Calculated properties

When YPt2Ge in P63/mmc is calculated with r2SCAN, the density of states within about 0.2 eV of the Fermi energy is 0.402 states/eV per atom.
We ran LDA on a (11-20)-oriented surface of Cs2PbF6 in P-3m1 (12.8 Å thin film) and found that its EA is 4.80 eV.
When stannite-type Cu2HgSiTe4 is calculated with PBEsol, the volume per atom is 27.5 Å^3/atom.
When HfTaSe2Te2 in C2/m is calculated with HISS, the density of states within about 0.4 eV of the Fermi energy is 0.342 states/eV per atom.
We ran PET-MAD-S 1.6 (machine-learned potential) on Mo2CSi in P-6m2 and found that its formation energy per atom is -0.20 eV/atom.
We ran LDA on a tungsten atom occupying a plutonium lattice site (WPu) in rock salt plutonium monoselenide (1-in-16 replacement) (remark: doubtful: it includes the strain energy of another functional's geometry) and found that its substitution energy is 5.16 eV.
We ran PBEsol on a nitrogen atom occupying an oxygen lattice site (NO) (site 2 of 4) in hexagonal strontium aluminate in P63 (1-in-24 replacement) and found that its calculated largest energy gap near the Fermi level is 2.580 eV and its calculated E_LUMO − E_HOMO is 0.933 eV. As measured, undoped SrAl2O4 (P21) has a band gap of 6.5 eV.
We ran r²SCAN+SOC on Ag2Cu in P-3m1 and found that its density of states within about 0.4 eV of the Fermi energy is 0.271 states/eV per atom.
When vanadium(III) oxide in C2/m is calculated with PBEsol, the density of states within about 0.2 eV of the Fermi energy is 0.636 states/eV per atom.
We ran PET-MAD-S 1.6+D3(BJ) (machine-learned potential) on an atomically thin sheet of RhSbS3 in P21/m (1-layer slab) and found that its cleavage energy Ecl is 0.39 J m⁻².
We ran r2SCAN on Sb substituting for W in a sheet of WSe2 (1 in 12) and found that its vacuum work function is 5.06 eV.
We ran OFR2 on Hf6VAs2 in P31m and found that its density of states within about 0.4 eV of the Fermi energy is 0.760 states/eV per atom.
When an atomically thin sheet of HfTeHI in R3m (2L) is calculated with TASK, the electron effective mass m* is 1.37 m_0.
When a gallium atom occupying a vanadium lattice site (Ga_{V}) (site 2 of 2) in TaV2SnS8 in P2/m (1-in-4 replacement) is calculated with r²SCAN+D3(BJ)-ATM (remark: doubtful: it includes the strain energy of another functional's geometry), the substitution energy is 1.74 eV.
We ran HSE12s+SOC on LaRhNiSnSb in P4/nmm and found that its calculated band-gap energy is 0.00 eV.
When a neutral vacant molybdenum site (VMo) in Ti2MoAl in P4/mmm (32-atom simulation cell) is calculated with r2SCAN, the mean outward displacement of first-shell atoms from the defect site is -0.024 Å and the max. displacement of host atoms is 0.114 Å.